Simulation summary

| Formula | Symmetry | Functional | Result | experiment |
|---|---|---|---|---|
| MoP2Se2 | P63/mmc, #194 | r2SCAN+D4 | density 5.03 g/cm^3; decomposition energy ΔE_d (compound minus competing phases) 32 meV per atom | - |
| BaCr2O7 | C2/c, #15 | DFT (r2SCAN) | formation enthalpy -2.22 eV/atom | - |
| ThGeH | Cmcm, #63 | isotropic Eliashberg theory in PBEsol | isotropic Eliashberg T_c 1.5 K | - |
| Cd2NI | Pnma, #62 | the learned potential PET-MAD, at its own relaxed structure and not DFT's | MLIP-relaxed volume 25.38 Å^3/atom; MLFF-predicted E_form after MLFF relaxation -0.116 eV/atom; MLIP energy above competing phases (MLIP-relaxed structures) 161 meV per atom | - |
| NaGeAsTe3 | P3m1, #156 | hybrid DFT (HSE06) | calculated smallest direct band-gap energy E_g,dir 1.07 eV | - |
| HoZn2 | Imma, #74 | PBEsol, quasi-harmonic to first order | PBEsol mean coefficient of linear thermal expansion (CLTE) between 300 and 1000 K 15.5 ppm/°C; PBEsol coefficient of linear thermal expansion (CLTE) at 300 K, averaged over the three axes 15.1 ppm/°C; PBEsol Grüneisen parameter γ at 300 K 1.59 | - |
| ZnSc2S4 thiospinel | - | evGW0 | calculated energy band gap 2.17 eV | optical gap 2.1 eV (at 300 K, by optical measurement) |
| TlCdCl3 | Pnma | r2SCAN+rVV10 | atomic volume 25.7 Å^3/atom | volume 26.44 Å³/atom (diffraction) |
| scheelite-type NaTcO4 | I41/a, #88 | r2SCAN+rVV10 | calculated energy band gap 3.09 eV | - |
| LaBiI2F | P-3m1, #164 | HSE06 with spin-orbit coupling | HSE06+SOC band gap 0.48 eV; HSE06 topological band gap 0.48 eV | - |
| Cs2Nb3TcO12 | Pmn21, #31 | DFT (r2SCAN) | formation enthalpy -2.49 eV/atom | - |
| SbAsS3 | Pna21, #33 | at 0 K, r2SCAN+D4 | maximum r_ij^S 10.44 pm/V; maximum clamped electro-optic figure of merit n³r 183.5 pm/V; maximum clamped n³r/ε (ε along the applied field) 17.01 pm/V | - |